Simulation summary

Ca$_{3}$Al$_{2}$As$_{4}$ (C2/c) / r2SCAN+rVV10 / volume 23.9 Å³/atom
Mo (Im-3m) / DFT-PBE / volume 15.8 Å³/atom; vs expt.: volume 15.57 Å³/atom (diffraction)